Computed values

When monoclinic Mg<sub>2</sub>LaNbO<sub>6</sub> (C2/m, #12) is calculated with r²SCAN, the ΔE<sub>f</sub> is -3.07 eV atom⁻¹.

When trigonal TiPt<sub>2</sub>S<sub>2</sub>Se<sub>4</sub> (P-3m1, #164) is calculated with rev-vdW-DF2, the ΔE<sub>f</sub> is -0.70 eV atom⁻¹.

When rhombohedral Sn<sub>4</sub>Si<sub>3</sub> (R3m, #160) is calculated with r²SCAN, the ΔE<sub>f</sub> is 0.17 eV atom⁻¹.

When orthorhombic BaPbSn<sub>2</sub>O<sub>6</sub> (Pmm2, #25) is calculated with SevenNet-l3i5 (machine-learned potential), the ΔE<sub>f</sub> is -1.77 eV atom⁻¹.

We ran r²SCAN+D3(BJ) on monoclinic Zr<sub>2</sub>Sn<sub>3</sub>Se<sub>10</sub> (C2/m, #12) and found that its ΔE<sub>f</sub> is -0.87 eV atom⁻¹.

When Sr2AuSb (Fm-3m) is calculated with RPA@r²SCAN, the ΔE<sub>f</sub> is -1.02 eV atom⁻¹.

When orthorhombic BiSbO<sub>4</sub> (Cmmm, #65) is calculated with SCAN, the ΔE<sub>f</sub> is -1.37 eV atom⁻¹.

When tetragonal W<sub>5</sub>Ta (P4/mmm, #123) is calculated with rMS-RPBEl, the ΔE<sub>f</sub> is -0.06 eV atom⁻¹.

We ran PET-OMAD-S (machine-learned potential) on HgZnS2 (R3m) and found that its ΔE<sub>f</sub> is -0.47 eV atom⁻¹.

When Ta2MoS4Se2 (P-6m2) is calculated with rev-vdW-DF2, the ΔE<sub>f</sub> is -1.02 eV atom⁻¹.

When rhombohedral ScInSe<sub>3</sub> (R3m, #160) is calculated with SG4 (remark: doubtful: it includes the strain energy of another functional's geometry), the ΔE<sub>f</sub> is -1.05 eV atom⁻¹.

We ran PBEsol on orthorhombic TaW<sub>2</sub> (Cmmm, #65) and found that its ΔE<sub>f</sub> is -0.10 eV atom⁻¹.

We ran SevenNet-0 (machine-learned potential) on Ta2TiWN2 (P21/m) and found that its ΔE<sub>f</sub> is -0.81 eV atom⁻¹.

Experimentally, CrAl3 (phase not stated) has a formation enthalpy of -12 kcal/mol, or -0.13 eV/atom (298 K). When tetragonal CrAl<sub>3</sub> (I4/mmm, #139) is calculated with PET-OMat-S (machine-learned potential) (remark: not the ground state), the ΔE<sub>f</sub> is -0.10 eV atom⁻¹.

We ran HSE06 on orthorhombic Be<sub>2</sub>GeSiAs<sub>4</sub> (Ama2, #40) and found that its ΔE<sub>f</sub> is -0.25 eV atom⁻¹.

We ran PBEsol on RuFeCoGa (F-43m) and found that its ΔE<sub>f</sub> is -0.15 eV atom⁻¹.

We ran rVV10 on triclinic C<sub>7</sub>H<sub>7</sub>NO<sub>3</sub>Te (P-1, #2) and found that its ΔE<sub>f</sub> is -0.15 eV atom⁻¹.

We ran WC on tetragonal CoNi<sub>2</sub>Ga<sub>3</sub> (P4/mmm, #123) (remark: doubtful: it includes the strain energy of another functional's geometry) and found that its ΔE<sub>f</sub> is -0.34 eV atom⁻¹.

We ran WC on CdAu2Ga (P63/mmc) (remark: doubtful: it includes the strain energy of another functional's geometry) and found that its ΔE<sub>f</sub> is -0.22 eV atom⁻¹.

When trigonal SnZn<sub>5</sub>Se<sub>2</sub>Te<sub>4</sub> (P3m1, #156) is calculated with r²SCAN, the ΔE<sub>f</sub> is -0.52 eV atom⁻¹.

We ran SCAN+rVV10 on Ba7In3O2 (Cmmm) (remark: doubtful: it includes the strain energy of another functional's geometry) and found that its ΔE<sub>f</sub> is -1.32 eV atom⁻¹.

When Zr2AuNiCu2In2 (P-4m2) is calculated with PBEsol, the ΔE<sub>f</sub> is -0.39 eV atom⁻¹.

As measured, Hf2Rh (Fd-3m) has a formation enthalpy of -201 kJ/mol (give or take 0.016). We ran HSE06 on tetragonal Hf<sub>2</sub>Rh (I4/mmm, #139) (remark: doubtful: it includes the strain energy of another functional's geometry) and found that its ΔE<sub>f</sub> is -0.74 eV atom⁻¹.

When Rh2Co (C2/m) is calculated with BEEF-vdW, the ΔE<sub>f</sub> is 0.04 eV atom⁻¹.

We ran SevenNet-l3i5 (machine-learned potential) on rhombohedral Ta<sub>7</sub>W (R-3m, #166) and found that its ΔE<sub>f</sub> is -0.03 eV atom⁻¹.

We ran r²SCAN on rhombohedral RuFeO<sub>3</sub> (R3c, #161) (remark: doubtful: it includes the strain energy of another functional's geometry) and found that its ΔE<sub>f</sub> is -1.18 eV atom⁻¹.

When trigonal TiSi<sub>3</sub>NbC<sub>5</sub> (P3m1, #156) is calculated with GAM, the ΔE<sub>f</sub> is 0.25 eV atom⁻¹.

When tetragonal Cs<sub>2</sub>MnF<sub>2</sub>I<sub>4</sub> (I4/mmm, #139) is calculated with GAM (remark: doubtful: it includes the strain energy of another functional's geometry), the ΔE<sub>f</sub> is -1.46 eV atom⁻¹.

When tetragonal Y<sub>6</sub>Ir<sub>4</sub>AgAu (I4/mmm, #139) is calculated with GAM, the ΔE<sub>f</sub> is -0.49 eV atom⁻¹.

When ordered W0.5Mo0.5IrNi2 (Amm2, #38) is calculated with HSE06 (remark: doubtful: it includes the strain energy of another functional's geometry), the ΔE<sub>f</sub> is -0.06 eV atom⁻¹.

We ran HSE06 on monoclinic Bi<sub>2</sub>InS<sub>4</sub>I (C2/m, #12) (remark: doubtful: it includes the strain energy of another functional's geometry) and found that its ΔE<sub>f</sub> is -0.48 eV atom⁻¹.

When CdHgZn3S5 (R3m) is calculated with PBEsol, the ΔE<sub>f</sub> is -0.62 eV atom⁻¹.